| compound | symmetry | system | experimental value | functional | remark | result |
|---|---|---|---|---|---|---|
| TiCoAl | #107 | - | - | LDA | - | density of states within about 0.2 eV of the Fermi level 0.966 states/eV per atom; mean Fermi velocity 2.296 10⁵ m/s |
| trirutile zinc tantalate | - | Ru_{Zn} defect, 1 in 4 | - | r²SCAN | - | calculated gap between filled and empty levels 1.008 eV |
| Ta4Nb4Co | I4/mmm | - | - | r²SCAN | - | density of states within about 0.4 eV of the Fermi level 0.969 states/eV per atom; energy of mixing from Ta8Co and Nb8Co in the I4/mmm structure 25.37 meV/atom |
| lanthanum sesquioxide | #62 | - | La2O3 (Ia-3): volume = 18.62 Å³/atom (diffraction) | MACE-MPA-0 (machine-learned potential) | - | volume 16.0 Å³/atom |
| ZrIr2 | #141 | (0 0 1) surface plane, 6.2 Å film | - | r²SCAN+SOC | - | density of states within about 0.2 eV of the Fermi level 1.024 states/eV per atom |
| Hf2Ge | I4/mcm | Cr substituting for Ge, 1 in 8 | - | MACE-MPA-0 (machine-learned potential) | - | substitution energy 2.37 eV |
| Ge4C | #12 | (1 1 0) surface plane, 7.2 Å film | - | AM05 | - | calculated band gap 0.00 eV |
| NaTlCl4 | #88 | - | - | GGA-PBEsol | - | elastic constant C44 2.83 GPa; highest zone-centre vibration of the computed cell 278.0 cm⁻¹; Poisson's ratio (Hill average) 0.377; longitudinal speed of sound in a polycrystal 2.516 km/s; transverse speed of sound in a polycrystal 1.119 km/s; elastic Debye temperature 126.7 K |
| RuCo7Ni4 | #156 | Pd_{Ni} defect (site 4 of 4), 8.33% Pd | - | r²SCAN | - | density of states within about 0.4 eV of the Fermi level 0.890 states/eV per atom; spin polarisation near the Fermi level -54.13 %; net spin moment of the cell 45.48 μB; largest spin moment on one atom 1.947 μB |
| Hf2ZrCoCu2Al3 | #38 | - | - | PET-OMat-S (machine-learned potential) | - | volume 16.1 Å³/atom |
| RbK3Na2As2 | #156 | (11-20) surface plane, 10.6 Å film | - | LDA | - | electron affinity 2.78 eV |
| SrCu2O3 | #65 | F_{O} defect (3-fold site), 8.33% F | - | HISS | - | density of states within about 0.4 eV of the Fermi level 0.223 states/eV per atom |
| ScGe2 | Cmcm | (001) surface, 7.6 Å film | - | GGA-PBEsol | - | work function 4.17 eV |
| Ba3Fe3Si2NbO14 | P321 | Ga substituting for Si, 1 in 4 | - | HISS | not the ground state | calculated widest gap near the Fermi level 3.604 eV; calculated gap between filled and empty levels 0.170 eV; net spin moment of the cell 29 μB; largest spin moment on one atom 4.062 μB |
| RuRh2Pd | #166 | - | - | GGA-PBEsol | - | density of states within about 0.2 eV of the Fermi level 1.017 states/eV per atom; mean Fermi velocity 5.049 10⁵ m/s |
| ScSe2 | - | (001)-oriented slab, about 10 Å thick, with S for the outermost Se | - | HSEsol | - | calculated smallest direct gap 2.127 eV |
| Na2LiScCl6 | R3 | neutral Cl vacancy (site 2 of 2), 40-atom cell | - | r²SCAN | - | mean outward shift of the defect site's first shell of neighbours 0.102 Å; largest shift of a host atom 0.364 Å |
| CsRb2IrO4 | I-4m2 | N substituting for O, 1 in 16 | - | r²SCAN | - | lattice constant a 6.619 Å; lattice constant c 7.681 Å; mean distance from the doped site to its nearest neighbour 1.715 Å; change in volume per atom 0.407 % |
| Sc3AgIn2 | #164 | (10-10) surface plane, 12.8 Å film | - | HSEsol | - | work function 3.63 eV |
| VNbO4 | Cmm2 | (100) surface, 13.1 Å film | - | r²SCAN | - | net magnetic moment 0.33 μB/atom |
| Ag2ZnSiTe4 | I-42m | neutral Zn-on-Si antisite, 32-atom cell, from the pure elements | - | r²SCAN | - | formation energy -0.39 eV |
| chromium tetraboride | #71 | - | - | GGA-PBEsol | - | density of states within about 0.4 eV of the Fermi level 0.129 states/eV per atom |
| Ra2ZrO4 | I4/mmm | - | - | HSE | - | volume 17.7 Å³/atom |
| Ni2AlP | #14 | (0 0 1) surface plane, 7.8 Å film | - | HISS | - | density of states within about 0.2 eV of the Fermi level 0.390 states/eV per atom |
| PrRuSi2 | P21/m | (010) surface, 4.1 Å film | - | vdW-DF2 | - | work function 3.85 eV |
| K5F4Cl | #166 | Ba_{K} defect (site 2 of 3), 1 in 15 | - | GGA-PBEsol | - | calculated widest gap near the Fermi level 4.697 eV; calculated gap between filled and empty levels 0.000 eV |
| Rb4BeP2 | R-3m | - | - | PET-MAD-S 1.6 (machine-learned potential) | - | shear modulus (Hill average) 6.97 GPa; Young's modulus (Hill average) 18.44 GPa; elastic constant C11 28.24 GPa; elastic constant C12 13.04 GPa; elastic constant C13 8.56 GPa; elastic constant C33 40.36 GPa |
| IrBiSb | #14 | (1 0 0) surface plane, 12.2 Å film | - | HSE | doubtful | work function 4.61 eV |
| TiNb14Al | P4/mmm | neutral Ti-on-Nb antisite (site 2 of 5), 32-atom cell, from the pure elements | - | HSE | doubtful: it includes the strain energy of another functional's geometry | formation energy 0.25 eV |
| YScN2 | #25 | - | - | N12-SX | - | calculated widest gap near the Fermi level 1.051 eV; calculated gap between filled and empty levels 1.051 eV |
| uranous-uranic oxide | #162 | - | - | PBEsol+U | - | net magnetic moment 0.18 μB/atom |
| ilmenite-type zinc metatitanate | #148 | Ir_{Ti} defect, 12.5% Ir | - | HISS | - | calculated gap between filled and empty levels 2.631 eV; net spin moment of the cell 1 μB; largest spin moment on one atom 0.632 μB |